Computed values

Q: What does r2SCAN+rVV10 give for CaTh₂Bi₃ (Immm)?
A: The mean atomic volume is 33.8 Å^3/atom.

Task: estimate the DFT-r2SCAN result for Sc₃Zn₂Al (Cmmm).
Answer: mean atomic volume 18.8 Å^3/atom

Task: estimate the DFT-HSE06 result for Hg2SiSe4 (I-42m).
Answer: mean atomic volume 28.3 Å^3/atom

Q: What does DFT-r2SCAN give for SrPtIn (Pnma)?
A: The mean atomic volume is 24.5 Å^3/atom.

Q: What does r2SCAN+rVV10 give for InSnSb (P3m1)?
A: The mean atomic volume is 34.9 Å^3/atom.

Q: What does r2SCAN+rVV10 give for rhombohedral LaCuO₃?
A: The mean atomic volume is 11.4 Å^3/atom.
As measured, it has a volume of 11.54 Å³/atom (diffraction).

Q: What does r2SCAN+rVV10 give for Ba₃LaO₄ (R-3m)?
A: The mean atomic volume is 19.7 Å^3/atom.

Q: What does r2SCAN+rVV10 give for Tl₃NbSe₄ (I-43m)?
A: The mean atomic volume is 30.3 Å^3/atom.

Q: What does r2SCAN+rVV10 give for erbium(III) chloride (P6₃/mmc)?
A: The mean atomic volume is 31.0 Å^3/atom.

Task: estimate the r2SCAN+rVV10 result for ordered Mg₀.₇₅Zn₀.₂₅O (Pmn2₁).
Answer: mean atomic volume 11.7 Å^3/atom

Task: estimate the DFT-r2SCAN result for Dy₂CO (C2/c).
Answer: mean atomic volume 15.2 Å^3/atom

Task: estimate the DFT-r2SCAN result for Zr4NbC5 (I4/mmm).
Answer: mean atomic volume 12.7 Å^3/atom

Task: estimate the DFT-r2SCAN result for Ti₃CoN (Cmcm).
Answer: mean atomic volume 12.6 Å^3/atom

Q: What does DFT-r2SCAN give for Fe6RhGe (P4/mmm)?
A: The mean atomic volume is 12.6 Å^3/atom.

Q: What does DFT-r2SCAN give for Pd₃Te₈ (R-3)?
A: The mean atomic volume is 25.6 Å^3/atom.

Task: estimate the DFT-r2SCAN result for SrAg₂SnS₄ (I222).
Answer: mean atomic volume 24.0 Å^3/atom

Task: estimate the DFT-r2SCAN result for Li₂SrBr₄ (Pnma).
Answer: mean atomic volume 25.6 Å^3/atom

Q: What does r2SCAN+D4 give for Ag₁₀Si₄O₁₃ (P-1)?
A: The mean atomic volume is 13.4 Å^3/atom.
Measurements on Ag10Si4O13 (P-1) find a volume of 13.58 Å³/atom (diffraction).

Task: estimate the DFT-r2SCAN result for SrPd₄Sb₂ (P4₂/mnm).
Answer: mean atomic volume 20.2 Å^3/atom

Task: estimate the r2SCAN+rVV10 result for NaSrHg (Pnma).
Answer: mean atomic volume 32.1 Å^3/atom

Q: What does DFT-r2SCAN give for CaNdB12 (Fm-3m)?
A: The mean atomic volume is 10.1 Å^3/atom.

Task: estimate the r2SCAN+rVV10 result for rutile stannic oxide.
Answer: mean atomic volume 12.0 Å^3/atom
Experimentally, it has a volume of 11.91 Å³/atom (diffraction).

Q: What does DFT-r2SCAN give for ScReAl (Imma)?
A: The mean atomic volume is 17.1 Å^3/atom.

Q: What does DFT-HSE06 give for Hf2AgN (P63/mmc)?
A: The mean atomic volume is 16.2 Å^3/atom.

Task: estimate the r2SCAN+rVV10 result for Pt₆Cu₅Sn (Immm).
Answer: mean atomic volume 14.0 Å^3/atom

Task: estimate the DFT-r2SCAN result for Zr₁₀Ga₃Bi₃ (P-62m).
Answer: mean atomic volume 22.0 Å^3/atom

Task: estimate the r2SCAN+D4 result for Y2SiCl2 (R-3m).
Answer: mean atomic volume 26.5 Å^3/atom

Task: estimate the r2SCAN+rVV10 result for MgZnS2 (Pna21).
Answer: mean atomic volume 20.9 Å^3/atom

Q: What does r2SCAN+rVV10 give for Sr₂GeTe₂S₂ (P2₁/m)?
A: The mean atomic volume is 28.7 Å^3/atom.

Task: estimate the DFT-r2SCAN result for KSc₃Se₄ (R-3m).
Answer: mean atomic volume 23.1 Å^3/atom

Task: estimate the DFT-r2SCAN result for Y₅SiS₄ (I4/m).
Answer: mean atomic volume 22.0 Å^3/atom

Task: estimate the HSE06+D3 result for Bi₆TeO₁₂ (R-3).
Answer: mean atomic volume 15.1 Å^3/atom